Formula  Space group  Case  Method  Remark  Result  experimental value
Na2CdGeO4  I-4  -  DFT-r2SCAN  -  maximum thickness-mode coupling k_t² for longitudinal bulk acoustic waves 7.0 %; d33,max 11.8 pC/N; maximum longitudinal piezoelectric stress coefficient 0.71 C/m²; maximum effective transverse piezoelectric coefficient e31,f 0.80 C/m²; highest longitudinal piezoelectric g constant 168.4 mV m/N; maximum energy harvesting figure of merit e31,f²/ε 10.2 GPa  -
CdBe4Te5  I-4  -  HSEsol, of the electrons alone, at long wavelengths  -  optical birefringence 0.014; refraction index 2.656  -
Ni2MnTe3  P2_1/m  -  r²SCAN+rVV10  the magnetic order is undecided  magnetization M 0.42 μ_B/atom  -
SiTeS  C2/m  -  r²SCANh  -  magnetization M 0.00 μ_B/atom  -
wurtzite AlN  -  -  r²SCAN with independent particles and HSE06's gap  -  Vd 44.9; variation of the optical absorption onset with polarisation 0.24 eV; IPA optical dielectric constant 3.97; photovoltaic efficiency limit for an absorber thickness of 500 nm 0.0 %; α(589 nm) 0.00 per μm  electronic permittivity 4.6
Mn3Al4  Immm  (001) surface  DFT-r2SCAN  -  work function 3.97 eV  -
SrCaAl4  F-43m  -  DFT-r2SCAN  -  bulk modulus 56 GPa  -
CsNdZnTe3  Cmcm  -  r²SCAN+rVV10  -  mean atomic volume 37.1 Å3/atom  volume 36.83 Å³/atom (153 K, diffraction)
Sc3RuSi3  Pnma  -  DFT-r2SCAN  -  formation energy from the elements -0.92 eV/atom  -
CaAgZn (100) surface  Pnma  -  DFT-r2SCAN  -  surface energy 0.86 J/m²  -
Ga2Se5  C2/m  -  HSE06, on the structure from r²SCAN+rVV10  -  ε∞ (HSE06) 8.77  -
Rb3CuTe2  R-3c  -  r²SCAN+rVV10  -  density ρ 3.59 g cm⁻³; formation energy ΔEcp relative to the most competing phases 57 meV per atom; cohesive energy of the solid 2.84 eV/atom  -